First-principles data

Ag1 Ga7 (space group Fm-3m) / HSE12 (remark: without LO-TO splitting) / ω_max(Γ) 162 cm⁻¹
Ru1 Sc4 (space group I4/m) / HSE06 / D(E) averaged from about 0.2 eV below to about 0.2 eV above E_F 0.624 states/eV per atom
Hg1 Mg1 O3 Zn1 (space group P2/m), uniaxial strain ∥ [001]: +2% / PBEsol (remark: doubtful) / static k value 15.6
Hg1 Li4 N2 (space group R-3m) / PET-OMAD-S (machine-learned potential) / bulk modulus K 67 GPa
Cu2AlGaSe4 (space group I-4) / HSE06 / atomic volume 22.0 Å^3/atom
RhSn2 (space group Fm-3m) / WC / D(E) averaged from about 0.2 eV below to about 0.2 eV above E_F 0.394 states/eV per atom / Fermi velocity averaged over the Fermi surface 8.293 10⁵ m/s
Au1 Co4 Sc1 (space group F-43m) / PBEsol / bulk modulus K 186 GPa
wurtzite zinc telluride, ε_biax = +2.4% in the (0001) plane / Stillinger-Weber (force field) / atomic volume 29.1 Å^3/atom [experiment: unstrained ZnTe (P63mc): volume 27.59 Å³/atom (diffraction)]